DFT results

## C4H7LiO2 (space group P21/c)
r2SCAN+rVV10 results
C11: 22.7 GPa
C12: 9.4 GPa
C13: 10.7 GPa
C22: 28.9 GPa
C23: 10.3 GPa
C33: 15.7 GPa

## Ag2S2O7 (space group P-1)
r2SCAN meta-GGA results
C44: 11.4 GPa
C55: 14.2 GPa
C66: 9.3 GPa
C14: -0.2 GPa
C15: -1.0 GPa
C16: -2.9 GPa

## AgHg₂BS₄ (space group Pmn2₁)
r2SCAN meta-GGA results
C44: 18.4 GPa
C55: 21.1 GPa
C66: 18.8 GPa

## C₁₁H₁₄N₂O₅ (space group P2₁)
r2SCAN+rVV10 results
C44: 9.1 GPa
C55: 4.4 GPa
C66: 11.7 GPa
C15: 2.4 GPa
C25: 0.4 GPa
C35: 2.1 GPa

## Cs₈Au₃Br₄ (space group C2/m)
r2SCAN+rVV10 results
C44: 1.9 GPa
C55: 2.1 GPa
C66: 2.0 GPa
C15: 0.1 GPa
C25: 0.2 GPa
C35: 0.3 GPa

## platinum disulphide (space group P6₃mc)
r2SCAN+rVV10 results
C11: 189 GPa
C12: 64.8 GPa
C13: 22.0 GPa
C33: 33.1 GPa
C44: 14.9 GPa

## MnFePd₄ (space group Cmmm)
r2SCAN meta-GGA results
C44: 88.2 GPa
C55: 77.2 GPa
C66: 80.9 GPa

## Pd₂Zn₃Al₂ (space group C2/m)
r2SCAN meta-GGA results
C46: -3.6 GPa

## wulfenite (PbMoO4) (space group I41/a)
r2SCAN meta-GGA results
C11: 113 GPa
C12: 71.0 GPa
C13: 54.8 GPa
C33: 99.0 GPa
C44: 26.8 GPa
C66: 39.5 GPa
experiment: C11 = 109 GPa (ultrasound velocities), C12 = 63.2 GPa (single crystal, 293 K), C13 = 52.8 GPa (experiment of Coquin 1971), C33 = 92 GPa (wulfenite, 298 K), C44 = 26.7 GPa (single crystal), C66 = 33.7 GPa (wulfenite, 298 K)

## InTi₅S₈ (space group C2/m)
r2SCAN meta-GGA results
C46: 7.7 GPa

## VAlB₄ (space group Immm)
r2SCAN meta-GGA results
C44: 140 GPa
C55: 142 GPa
C66: 237 GPa

## LaRu2Ga2C (space group P4/mmm)
r2SCAN meta-GGA results
C11: 329 GPa
C12: 135 GPa
C13: 80.1 GPa
C33: 223 GPa
C44: 83.2 GPa
C66: 135 GPa

## ScMnNi₄ (space group F-43m)
r2SCAN meta-GGA results
C11: 247 GPa
C12: 122 GPa
C44: 87.6 GPa

## Mg₃Rh₂Ag (space group Cmmm)
r2SCAN meta-GGA results
C44: 72.4 GPa
C55: 69.5 GPa
C66: 47.2 GPa

## Nd5Bi3 (space group P63/mcm)
r2SCAN+rVV10 results
C11: 111 GPa
C12: 51.0 GPa
C13: 31.4 GPa
C33: 103 GPa
C44: 31.5 GPa

## Sc₄BiPSe₂ (space group P2/m)
r2SCAN meta-GGA results
C46: 16.8 GPa

## Nb7Mo (space group P4/mmm)
r2SCAN meta-GGA results
C11: 278 GPa
C12: 141 GPa
C13: 141 GPa
C33: 269 GPa
C44: 16.5 GPa
C66: 18.1 GPa

## BiCuSnTe₃ (space group P2₁/m)
r2SCAN+rVV10 results
C11: 45.8 GPa
C12: 45.0 GPa
C13: 9.3 GPa
C22: 79.2 GPa
C23: 9.7 GPa
C33: 44.4 GPa

## Ag₇In (space group Fm-3m)
r2SCAN meta-GGA results
C11: 121 GPa
C12: 89.2 GPa
C44: 45.1 GPa

## Sc₂MgZr₅ (space group Amm2)
r2SCAN meta-GGA results
C11: 122 GPa
C12: 51.1 GPa
C13: 44.7 GPa
C22: 126 GPa
C23: 54.5 GPa
C33: 128 GPa

## CoPt₁₂Sn₃ (space group P4/mmm)
r2SCAN meta-GGA results
C11: 307 GPa
C12: 186 GPa
C13: 187 GPa
C33: 299 GPa
C44: 78.0 GPa
C66: 79.9 GPa

## RhBi4 (space group Ia-3d)
r2SCAN+rVV10 results
C11: 56.6 GPa
C12: 41.3 GPa
C44: 24.0 GPa

## barium metavanadate (space group P2₁/c)
r2SCAN meta-GGA results
C46: -15.0 GPa

## MgAg₅ (space group P-62m)
r2SCAN meta-GGA results
C11: 138 GPa
C12: 83.4 GPa
C13: 58.9 GPa
C33: 156 GPa
C44: 23.0 GPa